Calculated properties

| Formula | Space group | Theory | Remark | Theoretical electronic band gap [eV] | lab value |
|---|---|---|---|---|---|
| Hf2N2Po | P21/c | DFT-HSE06 | - | 0.8 | - |
| perovskite MnCaO₃ | Pnma, orthorhombic | r2SCAN+U | - | 1.6 | band gap = 1.55 eV (onset of optical conductivity) |
| orthorhombic BeTm₂O₄ | Pnma, orthorhombic | DFT-r2SCAN | 4f levels left out | 4.8 | - |
| trigonal SrLi₂S₂ | P3̄m1, trigonal | DFT-HSE06 | - | 4.2 | - |
| HfTaMoC3 | Cmcm | DFT-r2SCAN | - | 0.0 | - |
| monoclinic Ag₂BaSiSe₃S | Cm, monoclinic | G0W0 with spin-orbit coupling | - | 1.6 | - |
| orthorhombic Ca₈Ba₇GeO₁₆ | Pmn2₁, orthorhombic | r2SCAN0 | - | 4.2 | - |
| Mn(H2PO3)(H2PO2) | Cc | r2SCAN+U+rVV10 | - | 5.1 | - |
| trigonal CH | P3̄m1, trigonal | DFT-r2SCAN | - | 3.6 | - |
| NiAs-type SnPt | P6₃/mmc, hexagonal | DFT-r2SCAN | - | 0.0 | band gap = 0 eV (B8_1, a metal, no gap) |
| tetragonal Al₂BeSiN₄ | I4̄, tetragonal | DFT-HSE06 | - | 4.7 | - |
| trigonal HfLaSbO₆ | P312, trigonal | DFT-HSE06 | - | 5.2 | - |
| Na10LiAl11O22 | Cm | DFT-HSE06 | - | 4.7 | - |
| Tl2WO6 | P2/c | DFT-HSE06 | - | 2.4 | - |
| K3Ba2TaO6 | C2/m | DFT-HSE06 | - | 4.5 | - |
| monoclinic Al₁₁Cs₃O₁₈ | P2₁/m, monoclinic | DFT-HSE06 | - | 5.1 | - |
| hexagonal MoNbB₄ | P6/mmm, hexagonal | DFT-r2SCAN | - | 0.0 | - |
| rhombohedral Ac₃CsSb₂S₂ | R3̄m, rhombohedral | DFT-HSE06 | - | 0.8 | - |
| monoclinic Si₃₉BC₃₉As | Cm, monoclinic | DFT-r2SCAN | - | 2.5 | - |
| cubic Re₂CdO₈ | Pa3̄, cubic | DFT-HSE06 | - | 6.0 | - |
| monoclinic SrCa₂O₆ | C2/c, monoclinic | DFT-HSE06 | - | 5.1 | - |
| tetragonal Pt₅NiV₂ | P4/mmm, tetragonal | DFT-r2SCAN | - | 0.0 | - |
| Li2Mg3Ti5O3N5F2 | P4/mmm | r2SCAN+rVV10 | - | 0.0 | - |
| Ti13P2S27 | R3 | HSE06+D3 | - | 0.4 | - |
| monoclinic ZrSc₅N₆ | C2/m, monoclinic | DFT-r2SCAN | - | 0.0 | - |
| orthorhombic VBa₃Se₅ | Pnma, orthorhombic | DFT-HSE06 | - | 1.8 | - |
| MgNiSiO4 | Imma | DFT-HSE06 | - | 5.1 | - |
| rhombohedral Dy₂O₃ | R3̄c, rhombohedral | DD-r2SCANH | 4f levels left out | 6.9 | Dy2O3 (Ia-3): band gap = 4.9 eV |
| monoclinic Zr₄Zn₃CuN₈ | Cm, monoclinic | DFT-r2SCAN | - | 0.1 | - |
| orthorhombic SnNi₃Ge₂ | Immm, orthorhombic | DFT-r2SCAN | - | 0.0 | - |
| NaAg7MnGa7O8S8 | P1 | DFT-HSE06 | - | 1.0 | - |
| rhombohedral CeBN₂ | R3̄c, rhombohedral | DFT-r2SCAN | - | 0.2 | - |